Simulation summary

PBE0 predicts that Re₂C (P6₃/mmc, no. 194) has a volume of 11.4 Å³/atom.

BEEF-vdW predicts that chalcopyrite CuInSe2 (I-42d) has a volume of 26.2 Å³/atom. Measurements on it find a volume of 24.26 Å³/atom (diffraction).